Simulation summary

tetragonal Ga2ZnSe4 (#111); HSE06 (remark: without LO-TO splitting); highest Γ-point phonon frequency 274 cm-1; vs lab value: Ga2ZnSe4 (alloy, I-42m): highest zone-centre phonon = 260.4 cm⁻¹ (room-temperature Raman)